Calculated properties

crystal; symmetry; case; measured; theory; remark; result
ScTe; Fm-3m; -; ScTe (P63/mmc): volume 24.71 Å³/atom (293 K, diffraction); r2SCAN meta-GGA; -; volume per atom 25.5 Å³/atom
Ag2F8Mg; P4/mcc; -; -; r2SCAN meta-GGA; -; magnetic moment 0.00 μB/atom
Ba4Co2N4Sr; P4/ncc; temperature: 300; -; Boltzmann equation in PET-OMat, on a structure that the potential relaxed and DFT didn't; -; "isotropic average of the lattice thermal conductivity κl at 300 K from MLP-based BTE calculations 1.03 W/(m K); largest principal value of the lattice thermal conductivity tensor at 300 K (machine learning interatomic potential, phonon BTE) 1.09 W/(m K); lattice thermal conductivity along the least conductive direction at 300 K (BTE, machine-learned potential) 1.00 W/(m K); lattice thermal conductivity anisotropy ratio κ_max/κ_min at 300 K (BTE, machine-learned potential) 1.09; mean phonon thermal conductivity κph at 300 K for isotopically pure material (Boltzmann transport, machine-learned force field) 1.03 W/(m K); mean relative phonon linewidth at 300 K (BTE, machine-learning potential) 6.31 %"
O5Si2Tl2; P6_3/mmc; -; -; G₀W₀@r2SCAN; -; "p-type Fermi surface complexity factor Nv*K* from G0W0 3.0; hole mass mh at the G_0W_0 level (min. over directions) 1.63 m_0; G0W0 hole effective mass along the heaviest direction 4.22 m_0; assured Fermi surface complexity factor for holes from G0W0 3.0; assured hole DOS mass mdh from single-shot GW 5.72 m_0"
Na3NdCl6; R3; -; -; DD-r2SCANH; 4f levels left out; difference between the lowest direct and fundamental band gaps (E_dir − Eg) in DD-r2SCANH 0.09 eV
chalcopyrite CuGaS2; I-42d; -; -; r2SCAN meta-GGA; -; "rigidity modulus 39 GPa; tensile modulus 103 GPa"
BC2CaLa; I4mm; -; -; r2SCAN meta-GGA; -; formation energy -0.34 eV/atom
Au2CuTaTe4; P-42m; temperature: 300; -; Boltzmann equation in r2SCAN; -; "average κL at 300 K (BTE, r2SCAN) 2.22 W/(m K); lowest principal lattice thermal conductivity at 300 K from the phonon Boltzmann equation with r2SCAN force constants 2.16 W/(m K); κL anisotropy (max/min) at 300 K from the r²SCAN phonon BTE 1.08; mean relative spectral width of the phonon modes at 300 K from Boltzmann transport theory at the r²SCAN level 2.84 %; proportion of κL due to wave-like phonon tunnelling at 300 K (Boltzmann equation, r2SCAN) 1.60 %"
beryllium chloride; I-43m; -; -; PBE0; -; theoretical electronic band gap 8.72 eV
Hg2NbO6Ta; P1; -; -; r2SCAN with independent particles and HSE06's gap, at long wavelengths; -; "long-wavelength birefringence in the independent-particle approximation 0.350; long-wavelength refractive index (IPA) 2.08"
BIrK3; P4/nmm; -; -; r2SCAN meta-GGA; -; "difference in reflectivity between polarization directions at a wavelength of 633 nm 21 points; avg. imaginary dielectric constant from band-to-band transitions (800–2500 nm) 6.4; average C_abs/V of a small sphere in water (λ = 700–1350 nm) 39.9 μm² per μm³; average C_abs/V of a small sphere in water (λ = 400–700 nm) 34.9 μm² per μm³"
As2La4NdO6P2Ru4; I4/mmm; -; -; phonons alone in PBEsol, at 300 K; -; 300 K mean free path of conduction electrons 10.3 nm